DFT results

## Cu₅Pt (C2/m), +1% strain applied along the [001] axis
DFT (PBEsol) results
density of states within about 0.2 eV of the Fermi energy: 0.318 states/eV per atom
strain energy per atom: 0.456 meV atom⁻¹
uniaxial stress σ (positive in tension): 1.331 GPa

## AuPdTi₂ (Pmm2), +1.5% strain applied along the [001] axis
PBE+SOC results
density of states within about 0.2 eV of the Fermi energy: 1.142 states/eV per atom
average v_F: 2.571 10⁵ m/s

## O₆PbRu₂Sn (P4/mmm), pressurized to 8 GPa
rSCAN results
remark: doubtful: the k-mesh, or the interpolation on it, may be too coarse
density of states within about 0.2 eV of the Fermi energy: 0.899 states/eV per atom

## Cd₂Co₃N₂Ni₃ (P4mm)
DFT-LDA results
density of states within about 0.2 eV of the Fermi energy: 0.753 states/eV per atom
near-E_F spin polarization: -20.92 %
largest local magnetic moment (spin contribution): 0.988 Bohr magnetons

## ordered PtGe₀.₅Si₀.₅ (P2₁/m)
MS2 results
density of states within about 0.2 eV of the Fermi energy: 0.243 states/eV per atom

## NiPdGe (P4/nmm)
WC results
remark: doubtful
density of states within about 0.2 eV of the Fermi energy: 0.155 states/eV per atom

## Cu₄In₃Sn (Pmm2)
DFT (PBE) results
density of states within about 0.2 eV of the Fermi energy: 0.332 states/eV per atom

## AlVS4 (P-6m2), on the lattice of CrVS4
DFT-LDA results
density of states within about 0.2 eV of the Fermi energy: 0.673 states/eV per atom
near-E_F spin polarization: -2.37 %
largest local magnetic moment (spin contribution): 0.131 Bohr magnetons

## Al₄Ni₃Pt (Cmmm), under +1.5% shear between [001] and [010]
DFT (PBEsol) results
density of states within about 0.2 eV of the Fermi energy: 0.371 states/eV per atom
strain energy per atom: 1.002 meV atom⁻¹
shearing stress (τ): 1.726 GPa

## FeO₆Sr₂Ta (P4/mmm), -0.8% strain applied along the [100] axis
DFT (PBEsol) results
density of states within about 0.2 eV of the Fermi energy: 0.261 states/eV per atom
near-E_F spin polarization: -42.98 %
largest local magnetic moment (spin contribution): 3.036 Bohr magnetons

## PdCoSi4 (R-3m)
DFT (PBE) results
density of states within about 0.2 eV of the Fermi energy: 0.189 states/eV per atom

## Br₂ClPSc₂ (Pmmm), -1% (010) biaxial strain
DFT (PBE) results
density of states within about 0.2 eV of the Fermi energy: 0.332 states/eV per atom
strain energy per atom: 2.563 meV atom⁻¹
average in-plane stress (tensile positive): -1.605 GPa

## N₄NbTi₃ (I4/mmm)
DFT (PBEsol) results
density of states within about 0.2 eV of the Fermi energy: 0.439 states/eV per atom

## Li2InAs (P63/mmc), at 2 GPa
DFT-LDA results
density of states within about 0.2 eV of the Fermi energy: 0.397 states/eV per atom

## Ga₂Ta₃ (P4/mbm), +2% (110) biaxial strain
DFT (PBE) results
density of states within about 0.2 eV of the Fermi energy: 0.353 states/eV per atom
strain energy per atom: 13.06 meV atom⁻¹
average in-plane stress (tensile positive): 6.168 GPa

## BFe (Cmcm)
DFT (PBE) results
density of states within about 0.2 eV of the Fermi energy: 0.783 states/eV per atom
average v_F: 2.675 10⁵ m/s
near-E_F spin polarization: -47.30 %
largest local magnetic moment (spin contribution): 1.323 Bohr magnetons
observed: BFe (Pnma): ordered moment 1.1 μB (for Fe, 4 K, magnetisation)

## Rh (Fm3̄m), pressurized to 6 GPa
DFT (PBE) results
density of states within about 0.2 eV of the Fermi energy: 1.137 states/eV per atom
average v_F: 6.939 10⁵ m/s

## Cd2BiPTe6 (P31m)
PBE+D3(BJ) results
density of states within about 0.2 eV of the Fermi energy: 0.463 states/eV per atom

## Co₂FeNi (P2/m), in the FeCo₂Pd lattice
DFT (PBEsol) results
density of states within about 0.2 eV of the Fermi energy: 0.981 states/eV per atom
average v_F: 2.805 10⁵ m/s
near-E_F spin polarization: -65.21 %
largest local magnetic moment (spin contribution): 2.693 Bohr magnetons

## NbSTe, 2D form
DFT (PBE) results
density of states within about 0.2 eV of the Fermi energy: 1.142 states/eV per atom
average two-dimensional elastic modulus E_2D: 78.47 N/m

## η2-AlCu (C2/m)
r2SCAN meta-GGA results
density of states within about 0.2 eV of the Fermi energy: 0.193 states/eV per atom

## delta-AuSn (P6₃/mmc)
DFT (PBEsol) results
density of states within about 0.2 eV of the Fermi energy: 0.317 states/eV per atom
average v_F: 11.41 10⁵ m/s
ħω_p (directional average): 7.373 eV
ab-plane unscreened plasma frequency: 7.592 eV
c-axis Drude plasma frequency: 6.913 eV
⟨ρλ⟩ (orientational average): 10.90 10⁻¹⁶ Ω m²

## MgSnAs2 (R3m), -0.75% uniaxial strain along [11-20]
DFT (PBEsol) results
remark: doubtful: the k-mesh, or the interpolation on it, may be too coarse
density of states within about 0.2 eV of the Fermi energy: 0.074 states/eV per atom

## C₃GeSi₄ (P4̄3m)
WC results
remark: doubtful
density of states within about 0.2 eV of the Fermi energy: 0.123 states/eV per atom

## BiCuTe₂ (R3̄m), pressurized to 6 GPa
r2SCAN meta-GGA results
density of states within about 0.2 eV of the Fermi energy: 0.280 states/eV per atom
average v_F: 7.393 10⁵ m/s

## NbO₂, 2D form
DFT (PBEsol) results
density of states within about 0.2 eV of the Fermi energy: 0.748 states/eV per atom

## CrSeTe (P3m1)
optB88-vdW results
density of states within about 0.2 eV of the Fermi energy: 0.531 states/eV per atom
average v_F: 4.347 10⁵ m/s
near-E_F spin polarization: 48.72 %
largest local magnetic moment (spin contribution): 2.896 Bohr magnetons

## C₂SiTa (P6₃mc)
r2SCAN meta-GGA results
density of states within about 0.2 eV of the Fermi energy: 0.331 states/eV per atom

## ordered Hf₀.₅Zr₀.₅N (P4/mmm), uniaxially strained by -1.5% along [110], zero transverse strain
BLYP results
density of states within about 0.2 eV of the Fermi energy: 0.329 states/eV per atom
average v_F: 9.631 10⁵ m/s
strain energy per atom: 4.418 meV atom⁻¹
uniaxial stress σ (positive in tension): -7.787 GPa

## CaLiMg₂ (P4/mmm)
DFT (PBEsol) results
remark: doubtful
density of states within about 0.2 eV of the Fermi energy: 0.563 states/eV per atom

## AlKNb₂O₆ (P4/mmm)
r2SCAN meta-GGA results
density of states within about 0.2 eV of the Fermi energy: 0.181 states/eV per atom

## Bi₃GaIn₃Sb (Pmm2), +1% strain applied along the [100] axis
r2SCAN meta-GGA results
density of states within about 0.2 eV of the Fermi energy: 0.301 states/eV per atom